DFT results

Ir₂FeGa (#139) by r²SCAN -> spectral reflectance R(λ) at 450 nm 56 %, spectral reflectance R(λ) at 550 nm 54 %, spectral reflectance R(λ) at 633 nm 53 %, spectral reflectance R(λ) at 650 nm 52 %
ScHf₂Pd₃ (#74) by r²SCAN -> atomic volume 18.3 A^3/atom
CsGdW₂O₈ (#164) by r²SCAN -> ΔE_hull 32 meV/atom, E_coh 6.32 eV/atom, density 4.96 g/cc, ΔHf (incl. SOC) -2.694 eV/atom
ScTa₄Ru₅ (#123) by r²SCAN -> absorptive part of the interband relative permittivity at 3 eV 27, absorptive part of the interband relative permittivity at 5 eV 14
URh₅Zn₂ (#139) by r²SCAN -> absorptive part of the interband relative permittivity at 3 eV 26, absorptive part of the interband relative permittivity at 5 eV 10
Co2SiO4 (Pnma) by r2SCAN+U -> K/μ 2.39, longitudinal sound velocity 7.01 km s⁻¹, sound velocity vT (shear mode) 3.63 km s⁻¹, mean sound velocity vm 4.07 km s⁻¹, TD 551 K, κL,min 1.6 W/mK; vs observed: longitudinal speed of sound 7 km/s (300 K, isotropic average from elastic moduli), transverse speed of sound 3.621 km/s (300 K, isotropic average from elastic moduli), mean speed of sound 4.039 km/s (measured elastic constants), Debye temperature 551 K (300 K, from elastic constants, derived from measured elastic moduli at T)
Y₂CoPt₄Ga₃ (#115) by r²SCAN -> N(EF) with SOC 0.46 per eV per atom
CsMnH3 (P63/mmc) by r²SCAN -> valence-band hole effective mass within the ab plane 7.3 m0, hole effective mass along [001] 3.5 m0
YMg₄Ag₂ (#65) by r²SCAN -> D(EF) 0.48 per eV per atom
Ba2InGaO5 (Imma) by r²SCAN -> average Bader charge of Ba 1.57 e, average Bader charge of In 1.93 e, average Bader charge of Ga 1.87 e, average Bader charge of O -1.39 e
Gd₄Si₃S₁₂ (#161) by r²SCAN -> DOS effective mass md* of the conduction band 17 m0, CB effective density of states at 300 K 1.7e+21 cm⁻³, ΔE to next CB (same spin) 0.03 eV, hole mass 2.5 m0, m*_DOS,h 3.7 m0, valence band effective density of states Nv at 300 K 1.8e+20 cm⁻³
CsCdAsBr6 (P312) by r2SCAN+rVV10 -> Cs 5p orbital occupancy per atom 6.0, band center ε_5p − E_VBM of occupied Cs states -6.89 eV, Cd 4d orbital occupancy per atom 10, band center ε_4d − E_VBM of occupied Cd states -7.16 eV, As 4s orbital occupancy per atom 2.0, band center ε_4s − E_VBM of occupied As states -9.17 eV
BaSrMg₂In₂ (#164) by r²SCAN -> ΔHf -0.40 eV/atom
Hf₃CuZn₃ (#44) by r²SCAN -> N_5d(EF) of Hf in states/(eV·Hf atom) 1.33, N_3d(EF) of Cu in states/(eV·Cu atom) 0.18, N_3d(EF) of Zn in states/(eV·Zn atom) 0.025
Li₃YBr₄Cl₂ (#5) by r2SCAN+rVV10 -> ΔE_hull 10 meV/atom, E_coh 3.82 eV/atom, density 3.44 g/cc
Ag₃Zn₂ (#139) by r²SCAN -> calculated Eg 0.00 eV
Heusler ScNi₂Sn by r²SCAN -> absorptive part of the interband relative permittivity at 3 eV 12, absorptive part of the interband relative permittivity at 5 eV 12
Ti3Nb2Ge4 (Pnma) by r²SCAN -> plasma frequency ωp 1.57 eV, √⟨v_F²⟩ 2.31 ×10⁵ m/s, bulk resistivity × electron mean free path 49.8 ×10⁻¹⁶ Ω m², minimum plasma frequency 1.52 eV, plasma frequency along the direction where it is highest 1.63 eV, figure of merit ρλ along the optimal transport axis 45.6 ×10⁻¹⁶ Ω m²
GdInI₆ (#5) by r2SCAN+rVV10 -> intralayer electron effective mass 1.3 m0, DOS effective mass md* of the conduction band 1.5 m0, CB effective density of states at 300 K 4.8e+19 cm⁻³, ΔE to next CB (same spin) 0.57 eV, ΔE from CBM to opposite-spin CBM 0.07 eV, hole mass 1.4 m0
TlAg₂UCl₈ (#2) by r2SCAN+U -> unsigned on-site spin magnetic moment (U, w/ SOC) 1.04 μ_B, spin contribution to the total magnetic moment with SOC 0.94 μB per formula unit
Nb₆Mo (#12) by r²SCAN -> ΔHf -0.04 eV/atom
BaNiP (#64) by r²SCAN -> absorptive part of the interband relative permittivity at 0.5 eV 14, absorptive part of the interband relative permittivity at 0.75 eV 18, absorptive part of the interband relative permittivity at 1 eV 28, absorptive part of the interband relative permittivity at 1.25 eV 28, absorptive part of the interband relative permittivity at 1.5 eV 20, absorptive part of the interband relative permittivity at 2 eV 9.4
Rh₂SnBi (#26) by r²SCAN -> N_4d(EF) of Rh in states/(eV·Rh atom) 0.22, N_5s(EF) of Sn in states/(eV·Sn atom) 0.025, N_5p(EF) of Sn in states/(eV·Sn atom) 0.14, N_6s(EF) of Bi in states/(eV·Bi atom) 0.026, N_6p(EF) of Bi in states/(eV·Bi atom) 0.16
Bi25MnO40 (C2) by r2SCAN+U -> atomic volume 16.5 A^3/atom
AgMnIn₂Te₄ (#42) by r2SCAN+rVV10 -> N(EF) with SOC 0.25 per eV per atom
YScAu₂ (#123) by r²SCAN -> ΔHf -0.88 eV/atom
Rb₂ThCl₈ (#12) by r2SCAN+rVV10 -> band center ε_3p − E_VBM of occupied Cl states -1.45 eV
NiAu₆Zn₅ (#71) by r²SCAN -> resistivity–mean free path product along the worst axis 10.9 ×10⁻¹⁶ Ω m²
YAg3Co4O12 (Im-3) by r2SCAN+U -> atomic volume 9.6 A^3/atom
C₁₆H₂₄Cl₆N₂Pt (#2) by r2SCAN+rVV10 -> average Bader volume of N 13.2 Å3, average Bader volume of H 6.1 Å3, average Bader volume of Pt 14.2 Å3, average Bader volume of C 10.1 Å3, average Bader volume of Cl 29.2 Å3
Rb₄MgBr₆ (#167) by r2SCAN+rVV10 -> ΔHf -1.93 eV/atom
Hf₃Cu₄Zn₂ (#12) by r²SCAN -> D(EF) 0.64 per eV per atom